Calculated properties

Q: What does r²SCAN give for CsSnBrI2 perovskite in P4/mmm (-0.75% biaxial strain in the (001) plane)?
A: The volume is 45.1 Å^3/atom.

Experiment gives unstrained MnS (F-43m) a volume of 21.95 Å³/atom (diffraction).
Task: estimate the GGA-PBEsol result for MnS (manganese monosulfide) in R-3m (under biaxial strain of +1.6% in the (0001) plane).
Answer: volume 16.2 Å^3/atom